crystal; symmetry; case; experimental value; functional; remark; result
VPt2S6; P-3m1; -; -; DFT-LDA; -; net magnetic moment μ 0.12 μ_B/atom
rubidium potassium iodide Rb4KI5; Immm; -; -; DFT (PBEsol); -; computed smallest valence-to-conduction band gap at the same k-point 3.788 eV
C6H6N2O2S; P-1; -; -; MACE-MPA-0+D3(BJ) (machine-learned potential); -; E_form -0.28 eV atom⁻¹
α-trilithium nitride; -; +1% (0001) biaxial strain; unstrained Li3N (P6/mmm): volume = 11.36 Å³/atom (diffraction); r2SCAN meta-GGA; -; cell volume per atom 11.1 Å3/atom
C6H4ClNO; P21; -; -; rVV10; -; E_form -0.06 eV atom⁻¹
rhombohedral elemental sulfur; -; -; -; HSE06+D3; -; frequency of the lowest Γ-point optical mode (negative values denote imaginary frequencies) 65.67 cm⁻¹
Ta-Pt compound TaPt3; I4/mmm; -; -; DFT (PBEsol); -; computed energy gap 0.00 eV
SrPtSb; P63/mmc; -; -; SevenNet-0 (machine-learned potential); -; E_form -0.96 eV atom⁻¹
MgCuSTe; P4/mmm; -; -; DFT (PBEsol); -; cell volume per atom 19.4 Å3/atom
C6F8O4; P-1; -; -; rVV10; doubtful; b-axis lattice constant 5.188 Å
La3RhCd3Sn2; P-62m; -; -; r2SCAN meta-GGA; -; E_form -0.73 eV atom⁻¹
nickel indium gallium nitride Ni9In2GaN3; P-3m1; -; -; LAK; doubtful: it includes the strain energy of another functional's geometry; E_form -0.08 eV atom⁻¹
CrTi5ZrN7; R3m; -; -; AM05; -; net magnetic moment μ 0.15 μ_B/atom
Hf-Au-Zn compound HfAu4Zn; F-43m; at the lattice parameters of HfCu4Zn; -; HSE06 hybrid DFT; -; computed energy gap 0.00 eV
Hf-W-Pt compound Hf2WPt; P4/mmm; -; -; PBEsol+SOC; -; "D(E) averaged from about 0.2 eV below to about 0.2 eV above E_F 0.694 states/eV per atom; ⟨v_F⟩ 4.260 10⁵ m/s"
SrAg2SnS3Se; P1; -1.5% uniaxial strain parallel to [010]; -; r2SCAN meta-GGA; -; cell volume per atom 24.7 Å3/atom